First-principles data

With SevenNet-l3i5 (machine-learned potential), we obtain for ordered SnSi1.5Ge0.5C2 (Cm) (ε_biax = +3% in the (001) plane) a volume of 15.3 Å³ per atom.
Calculations on ordered Zr0.6Ti0.4N (C2/m) (+6.75% [001]/[010] shear strain) with r2SCAN+rVV10 yield a density of states within about 0.2 eV of the Fermi level of 0.384 states/eV per atom.
Calculations on GaBNAs (P-6m2) (under 1 GPa) with HSE06+D3(BJ) yield a calculated band gap of 0.25 eV.
Calculations on Sn3GeO8 (P2) with rSCAN (remark: doubtful) yield a hole mass (harmonic mean over directions) of 2.377 m_e.
With DFT (PBE), we obtain for AuGaTe2 (C2/m) a mean distance from the Te site to its 5 nearest neighbours of 2.920 Å.
Calculations on CsRbI8 (Pc) with PET-MAD-S 1.6 (machine-learned potential) (remark: without LO-TO splitting) yield a top optical phonon of 163 cm⁻¹.
With DFT (PBEsol), we obtain for ordered YGa0.5Al0.5P2 (Cm) a calculated smallest direct gap of 1.054 eV.
With DFT (PBEsol), we obtain for Ga3NAsSb (P3m1) an energy of formation of 0.04 eV per atom.
With DFT (LDA), we obtain for Ga2InB3N6 (P3m1) a calculated band gap of 0.00 eV.
With DFT (PBE), we obtain for RuCoAl2 (Fm-3m) a bulk modulus of 191 GPa.
With SevenNet-0 (machine-learned potential), we obtain for B2 RuAl (remark: without LO-TO splitting) a top optical phonon of 196 cm⁻¹.
Calculations on NbSn2S6 (P-3m1) with rev-vdW-DF2 yield a density of states within about 0.2 eV of the Fermi level of 0.276 states/eV per atom.
Calculations on ordered SnIn0.5Al1.5O4 (Cm) with DFT (PBEsol) yield a calculated smallest direct gap of 1.670 eV.
With DFT (PBEsol), we obtain for ordered Cd0.4Hg0.6Se0.6Te0.4 (R3m) an energy of formation of -0.28 eV per atom.
Calculations on Mg3ZnN (Pm-3m) with PET-OMat-S (machine-learned potential) yield an energy of formation of -0.35 eV per atom.
With DFT (r2SCAN), we obtain for WTiS4 (Imma) (under 15 GPa) a longest distance from S to its first shell of neighbours of 2.373 Å and a change in volume of -14.87 %.
Calculations on YScSi2O7 (C2/c) (ordered, space group C2, 33% unlike pairs) with DFT (PBE) yield a density of 3.620 g/cm³, a mean distance to the nearest neighbour of 1.738 Å, a lattice constant a of 10.36 Å, a lattice constant b of 8.858 Å, a lattice constant c of 6.754 Å and a β of the conventional cell of 116.6 °.
With PET-MAD-S 1.6 (machine-learned potential), we obtain for W3Nb2 (C2/m) (remark: without LO-TO splitting) a top optical phonon of 209 cm⁻¹.
Calculations on Hf2ZrSiO8 (Amm2) with DFT (LDA) yield a calculated smallest direct gap of 3.497 eV.
With DFT (LDA), we obtain for PbSnI4 (R-3m) (ε_biax = +0.5% in the (0001) plane) a calculated smallest direct gap of 1.768 eV.
Calculations on TiTa2Si6 (C222) with DFT (PBEsol) yield a longest distance from Ta to its first shell of neighbours of 2.768 Å.
Calculations on Sr3TiRuO7 (I4mm) (-4.5% biaxial strain in the (110) plane) with DFT (PBEsol) yield a net moment of 0.02 μB per atom.
Calculations on Tl2BiSbTe4 (C2/m) with PET-MAD-S 1.6 (machine-learned potential) yield a bulk modulus of 28 GPa.
With DFT (PBE), we obtain for CoFe (P-6m2) (remark: not the ground state) a volume of 11.3 Å³ per atom. Experimentally, CoFe (Pm-3m) has a volume of 11.66 Å³/atom (diffraction).
With mBJ, we obtain for PbS (P6_3/mmc) a mean electron mass of 0.35 electron masses. When PbS (halite, Fm-3m) is measured, the electron mass is 0.16 m_e (density-of-states).
With rVV10, we obtain for In2B3N3As2 (R3m) (under 6 GPa) a volume of 12.7 Å³ per atom.
With MACE-MPA-0 (machine-learned potential), we obtain for HfMoCo2Si2 (Pmn2_1) a volume of 13.3 Å³ per atom.
With DFT (PBE), we obtain for ordered TiSi0.5Ge0.5 (Pmmm) (ε_biax = +1.2% in the (100) plane) a longest distance from Si to its first shell of neighbours of 2.957 Å and a strain normal to the (100) plane of -1.043 %.
Calculations on Sr2MgB2O6 (C2/m) ((010) plane strained biaxially by +1.5%, remaining dimensions unchanged) with DFT (PBE) yield a mean distance to the nearest neighbour of 1.684 Å, a shortest distance from O to its first shell of neighbours of 1.387 Å and a longest distance from O to its first shell of neighbours of 1.401 Å.
With SCAN, we obtain for InGaAl2Sb4 (Cm) a volume of 30.1 Å³ per atom.
With DFT (PBE), we obtain for CuZn2InSe4 (I-42m) (under 1.5 GPa) a lattice constant a of 5.752 Å, a lattice constant c of 11.53 Å, a density of 5.439 g/cm³, a mean distance to the nearest neighbour of 2.454 Å, a shortest distance from Se to its first shell of neighbours of 2.413 Å and a longest distance from Se to its first shell of neighbours of 2.619 Å.
With LAK, we obtain for BaCaHf2O6 (P4/mmm) (at 3 GPa) (remark: doubtful) a hole mass (harmonic mean over directions) of 1.264 m_e.